compound	space group	case	functional	remark	result	experiment
IrSnS4	C2/m	sheet, 1 layer	LDA	-	WF 6.46 eV	-
trigonal Co₇NiCu₄	P3m1	Pd substitutional on Co (site 4 of 7), 14.3% Pd	PBEsol	-	near-Fermi-level density of states (DOS, window half-width ≈ 0.4 eV) 0.792 states/eV per atom; spin polarization near the Fermi level -45.09 %; total magnetic moment per cell 10.4 μ_B; maximum spin magnetic moment on a single atom 1.769 μ_B	-
cubic Cs₂NaScH₆	Fm3̄m	-	PET-MAD-S 1.6 (machine-learned potential)	-	average volume per atom 18.0 Å³/atom	-
orthorhombic V₄C₃	Cmmm	neutral vacancy on the vanadium sublattice (5-fold site), 28-atom cell	v2-sregTM	-	near-Fermi-level density of states (DOS, window half-width ≈ 0.4 eV) 0.547 states/eV per atom	-
(001)-oriented orthorhombic YbBr₂ surface	Pnnm	10.6 Å film	sX-LDA	4f levels left out	EA 2.40 eV	-
tetragonal V₅W₂Cr	I4/mmm	Cu substitutional on Cr, 1 in 4	HSE06	-	ΔE_sub -0.37 eV	-
trigonal Ba₂SrFeSn₂O₉	P3m1	-	r2SCAN+rVV10	doubtful: it includes the strain energy of another functional's geometry	enthalpy of mixing ΔH_mix from the P3̄m1 end members Sr₃FeSn₂O₉ and Ba₃FeSn₂O₉ 2.321 meV/atom	-
trigonal Ti₆Al₂O	P3̄m1	-	r²SCAN	-	unit-cell parameter a 5.783 angstrom; unit cell dimension c 4.674 angstrom; ρ_calc 4.380 g/cc; mean NN distance 2.260 angstrom; minimum nearest-neighbour distance 2.098 angstrom	-
orthorhombic CrSeBr	Pmmn	freestanding sheet, 2 layers	r2SCAN+rVV10	-	EA 5.70 eV	-
monoclinic NbSn₂S₄Se₂	C2/m	freestanding sheet, 1 layer	rVV10	-	near-Fermi-level density of states (DOS, window half-width ≈ 0.2 eV) 0.283 states/eV per atom	-
Mg3La3AuIn2	P-62m	(10-10) surface, 19.9 Å film	PBEsol	-	WF 3.03 eV	-
tetragonal Ti₂FeRh₅B₂	P4/mbm	-	r²SCAN	-	near-Fermi-level density of states (DOS, window half-width ≈ 0.4 eV) 0.648 states/eV per atom; spin polarization near the Fermi level -5.66 %; maximum spin magnetic moment on a single atom 3.388 μ_B	-
TiPtSTe3	P3m1	P substituting for S, 1 in 4	LDA	doubtful: it includes the strain energy of another functional's geometry	ΔE_sub 1.33 eV	-
cubic perovskite BaZrO₃	-	-	B1WC	-	calculated max. energy gap near EF 4.562 eV; calculated occupied-unoccupied gap 4.562 eV	band gap 5.1 eV (powder, UV-vis diffuse reflectance)
tetragonal W₂IrCo	P4/mmm	neutral vacancy on the Co sublattice, 32-atom cell, from the pure elements	r²SCAN	-	ΔEf 2.81 eV	-
tetragonal Au₇GaSn₂Sb₂	I4/mmm	neutral vacancy on the Au sublattice (10-fold site), 24-atom cell	r²SCAN	-	mean outward relaxation of the nearest neighbours around the defect -0.195 angstrom; largest displacement magnitude among host-lattice atoms 0.736 angstrom	-
orthorhombic Mg₂RhIn₃	Pmma	neutral interstitial N, 24-atom cell, from the pure elements	MACE-MPA-0 (machine-learned potential)	-	ΔEf 1.13 eV	-
(001)-oriented cubic TaSi surface	P2₁3	7.5 Å film	LDA (VWN)	-	calculated band gap Eg 0.00 eV	-
monoclinic Sc₄BBr₃Cl₂	C2/m	-	HSE06	doubtful: it includes the strain energy of another functional's geometry	heat of formation -1.65 eV atom⁻¹	-
monoclinic PtPd₂Ni₅Ge₈	Pm	Li substitutional on Pd (next to 6 Ge, 2 Ni and 2 Pt), 1 in 4	PET-OMat-S (machine-learned potential)	-	ΔE_sub 0.43 eV	-
BaLaPd2Sb2	P-3m1	-	r²SCAN	-	unit-cell parameter a 4.607 angstrom; unit cell dimension c 9.115 angstrom; ρ_calc 7.261 g/cc; mean NN distance 2.933 angstrom; minimum nearest-neighbour distance 2.661 angstrom	-
A15 Nb₃Sn	Pm3̄n	Ge substitutional on Nb, 1 in 24	PBEsol	-	near-Fermi-level density of states (DOS, window half-width ≈ 0.4 eV) 0.944 states/eV per atom	-
Mg2Co3Ga	-	(10-10) film, about 8 Å thick (on the ordered crystal's own axes), with Ru for the outermost Co	r²SCAN	-	near-Fermi-level density of states (DOS, window half-width ≈ 0.2 eV) 0.481 states/eV per atom; spin polarization near the Fermi level -9.75 %; maximum spin magnetic moment on a single atom 1.683 μ_B	-
Hf2TaNbGe2	Immm	(100) surface, 7.6 Å film	r2SCAN+SOC	-	WF 4.12 eV	-